{"formula": "HfCl4", "sg": "P2/c", "measured": "volume 27.35 Å³/atom (diffraction)", "xc": "optB88-vdW", "cell volume per atom [Å^3/atom]": 26.7}
{"formula": "Sb2Se2SnTe2", "sg": "No. 160", "xc": "DFT-LDA", "cell volume per atom [Å^3/atom]": 28.4}
{"formula": "InGaSeTe", "sg": "Cm", "xc": "rev-vdW-DF2", "cell volume per atom [Å^3/atom]": 27.7}
{"formula": "As6GaIn5", "sg": "No. 8", "xc": "DFT-LDA", "cell volume per atom [Å^3/atom]": 26.7}
{"formula": "MoAl5", "sg": "P6322", "measured": "volume 15.43 Å³/atom (diffraction)", "xc": "MACE-MPA-0 (machine-learned potential)", "cell volume per atom [Å^3/atom]": 15.2}
{"formula": "ordered Ga0.2Al0.8P", "sg": "No. 44", "xc": "PET-OMAD-S+D3(BJ) (machine-learned potential)", "cell volume per atom [Å^3/atom]": 19.9}
{"formula": "GeO6SiZr", "sg": "No. 3", "xc": "DFT (PBEsol)", "cell volume per atom [Å^3/atom]": 18.2}
{"formula": "Cs3Rb3Cl3IBr2", "sg": "Cmm2", "xc": "DFT (PBEsol)", "cell volume per atom [Å^3/atom]": 35.0}
{"formula": "Ag3Cd", "sg": "No. 194", "xc": "MACE-MPA-0 (machine-learned potential)", "cell volume per atom [Å^3/atom]": 18.7}
{"formula": "theta-aluminium oxide", "measured": "volume 9.37 Å³/atom (diffraction)", "xc": "PBE+D3", "cell volume per atom [Å^3/atom]": 9.5}
{"formula": "AlHfN2ScZr3", "sg": "No. 156", "xc": "DFT (PBEsol)", "cell volume per atom [Å^3/atom]": 16.8}
{"formula": "PbGe", "sg": "F-43m", "xc": "PET-OMat-S (machine-learned potential)", "cell volume per atom [Å^3/atom]": 33.5}
{"formula": "AlInGa4As6", "sg": "C222", "xc": "PBE+D3(BJ)", "cell volume per atom [Å^3/atom]": 23.9}
{"formula": "Hg4TeSO8", "sg": "P2", "xc": "r2SCAN+D3(BJ)", "cell volume per atom [Å^3/atom]": 17.8}
{"formula": "AlMgO4Sc", "sg": "No. 74", "xc": "rigid-ion Morse (force field)", "cell volume per atom [Å^3/atom]": 10.8}
{"formula": "rhodium triantimonide", "sg": "No. 204", "measured": "volume 24.59 Å³/atom (diffraction)", "xc": "r2SCAN meta-GGA", "cell volume per atom [Å^3/atom]": 25.2}
{"formula": "GeSiSO3", "sg": "P1", "xc": "DFT (PBEsol)", "cell volume per atom [Å^3/atom]": 17.1}
{"formula": "In2Sc3AlN6", "sg": "Cm", "xc": "PET-OMat-S (machine-learned potential)", "cell volume per atom [Å^3/atom]": 11.6}
{"formula": "Cd2SeTe", "sg": "P3m1", "xc": "MACE-MPA-0 (machine-learned potential)", "cell volume per atom [Å^3/atom]": 33.5}
{"formula": "AlGa3In4O12", "sg": "No. 146", "xc": "MACE-MPA-0 (machine-learned potential)", "cell volume per atom [Å^3/atom]": 11.2}
{"formula": "GeNiPd2PtSi3", "sg": "No. 6", "xc": "DFT (PBEsol)", "cell volume per atom [Å^3/atom]": 14.3}
{"formula": "ordered In0.5Al0.5N", "sg": "No. 156", "xc": "PET-MAD-S 1.6 (machine-learned potential)", "cell volume per atom [Å^3/atom]": 12.9}
{"formula": "rock-salt PbSe", "sg": "Fm-3m", "measured": "volume 28.71 Å³/atom (diffraction)", "xc": "GFN1-xTB (tight binding)", "cell volume per atom [Å^3/atom]": 26.0}
{"formula": "ScGaO3", "sg": "C2/m", "xc": "r2SCAN meta-GGA", "cell volume per atom [Å^3/atom]": 11.9}
{"formula": "Mg2O3Zn", "sg": "No. 12", "xc": "MACE-MPA-0 (machine-learned potential)", "cell volume per atom [Å^3/atom]": 9.8}
{"formula": "ZnTe", "sg": "F-43m", "measured": "volume 28.08 Å³/atom (diffraction)", "xc": "DFT (PBE)", "cell volume per atom [Å^3/atom]": 29.9}
{"formula": "fluorite cadmium(II) fluoride", "measured": "volume 13.03 Å³/atom (diffraction)", "xc": "DFT (PBEsol)", "cell volume per atom [Å^3/atom]": 13.2}
{"formula": "ordered In0.25Ga0.75Sb", "sg": "No. 215", "xc": "MACE-MPA-0+D3(BJ) (machine-learned potential)", "cell volume per atom [Å^3/atom]": 30.2}
{"formula": "ordered Ga0.2Al0.8As", "sg": "No. 160", "xc": "DFT (PBE)", "cell volume per atom [Å^3/atom]": 23.6}
{"formula": "CsKF2", "sg": "P4/mmm", "xc": "DFT (PBE)", "cell volume per atom [Å^3/atom]": 24.8}
{"formula": "ordered WS1.5Se0.5", "sg": "No. 10", "xc": "PBE+D3(BJ)", "cell volume per atom [Å^3/atom]": 18.0}
{"formula": "CdCaAsCl", "sg": "P-6m2", "xc": "PBE+D4", "cell volume per atom [Å^3/atom]": 28.6}